scheelite-type barium molybdate in I4$_{1}$/a, tetragonal, -3% (001) biaxial strain
functional: B3PW91
calculated smallest direct gap: 6.095 eV
measured: unstrained BaMoO4 (I41/a): band gap 4.43 eV (Urbach fit of absorption edge)

trigonal RuMn$_{2}$C$_{6}$N$_{6}$ in P$\bar{3}$1m, trigonal
functional: HSE12s
calculated smallest direct gap: 4.975 eV
largest spin moment on one atom: 4.579 μB

cubic Li$_{9}$NTe$_{3}$ in Pm$\bar{3}$m, cubic
functional: HSE06
calculated smallest direct gap: 2.686 eV
median energy of the optical transitions: 6.112 eV

CH3SiNO in Pnma
functional: LDA
calculated smallest direct gap: 5.444 eV